Simulation summary

compound, space group, case, theory, remark, result, measured
WC-type molybdenum monophosphide, -, "+2.4% (0001) biaxial strain, out-of-plane dimension fixed", PET-OMat-S (machine-learned potential), -, ΔE vs. the undeformed cell 20.93 meV atom⁻¹; average of the two in-plane principal stresses (tension taken as positive) 9.309 GPa, -
ScBi2SbSe6, R3m, -, PBE+D3(BJ), -, calculated minimum direct band gap 0.429 eV, -
GdPd3, Pm-3m, "biaxial ε∥ = +1.6%, (110) plane", DFT-PBEsol, doubtful, density of states within about 0.2 eV of the Fermi energy 0.438 states/eV per atom; spin polarisation near the Fermi level -2.56 %, -
BaSrRu2O6, Imm2, "+2% (001) biaxial strain, out-of-plane dimension fixed", DFT (LDA), -, average nearest-neighbor distance ⟨dNN⟩ 2.102 Å; minimum first-shell distance around Ru 1.981 Å; longest Ru bond length in the first coordination shell 2.005 Å, -
SnGePb4, P3m1, pressurized to 0.5 GPa, DFT-r2SCAN, -, volume 37.0 A^3/atom, -
Cu2CdSnO4, P-3m1, "biaxial ε∥ = +0.75%, (0001) plane", DFT-PBEsol, -, strain along the (0001) plane normal -0.562 %, -
Zn2HfSnO6, R3, [0001]–[11-20] shear strain: +4.5%, AM05, -, me* 0.28 m0, -
In3GaAs2Sb2, Cm, +1.2% biaxial strain in the (010) plane, DFT (LDA), -, ΔE vs. the undeformed cell 2.795 meV atom⁻¹; average of the two in-plane principal stresses (tension taken as positive) 1.272 GPa, -
HfSi2C2Sn, P3m1, -, MACE-MPA-0 (machine-learned potential), -, volume 16.2 A^3/atom, -
LaScAl2O6, P4/mmm, at 15 GPa, DFT-PBE, -, lattice parameter a 3.652 Å; cell length c 7.285 Å; ρ 5.706 g/cm^3; average nearest-neighbor distance ⟨dNN⟩ 1.958 Å; minimum first-shell distance around Sc 2.520 Å; longest Sc bond length in the first coordination shell 2.582 Å, -
ScSbSeTe2, -, sheet, DFT-r2SCAN, -, me* 0.27 m0, -
Ir4GeSi3, Pm, -, DFT-PBE, -, mean bond length between the Ir site and its 10 nearest neighbours 2.688 Å, -
rocksalt calcium monosulfide, -, "biaxial ε∥ = -1.5%, (001) plane", PET-MAD-S 1.6 (machine-learned potential), -, volume 22.7 A^3/atom, unstrained CaS (Fm-3m): volume = 23.03 Å³/atom (diffraction)
Cu3CTe, Pmmm, -, PET-OMAD-S (machine-learned potential), -, GH 28.44 GPa; Hill-averaged Young's modulus 77.99 GPa, -
silver gallium ditelluride (AgGaTe2), R3m, -, rev-vdW-DF2, -, E_f 0.01 eV/atom, AgGaTe2 (I-42d): formation enthalpy = -140.2 kJ/mol
PbFeZr2O6, P4/mmm, cell parameters taken from PbCaZr2O6, SCAN, "doubtful: the run may have ended in a false, metastable or unconverged electronic or spin state", density of states within about 0.2 eV of the Fermi energy 0.527 states/eV per atom; spin polarisation near the Fermi level -100 %; largest atomic spin magnetic moment 3.669 μ_B, -
MnSO4, Cmcm, +1.6% uniaxial strain along [010], SevenNet-0 (machine-learned potential), -, volume 12.8 A^3/atom, unstrained MnSO4 (Cmcm): volume = 12.09 Å³/atom (diffraction)
In8Se5S3, Pm, -, DFT (LDA), doubtful: it includes the strain energy of another functional's geometry, E_f -0.55 eV/atom, -
Na2Zn2O3, P43212, +1% biaxial strain in the (100) plane, DFT (LDA), -, directionally averaged hole effective mass (harmonic mean) 0.828 m0, -
In8N5As3, Pm, -, DFT-PBE, -, ρ 6.218 g/cm^3; average nearest-neighbor distance ⟨dNN⟩ 2.279 Å; lattice parameter a 6.241 Å; b-axis length 7.682 Å; cell length c 6.759 Å; conventional-cell β 90.39 deg, -
Ba4VRe2O12, R-3m, -, PBE+U, -, largest atomic spin magnetic moment 2.270 μ_B, -
WMoSe4, P-6m2, -, PBE+D3(BJ), -, volume 19.8 A^3/atom, -
iron palladium (FePd), R-3m, -, DFT-r2SCAN, -, E_f -0.03 eV/atom, -
arsenopyrite (iron arsenide sulfide), -, -, optB88-vdW, -, calculated minimum direct band gap 0.996 eV, band gap = 0.78 eV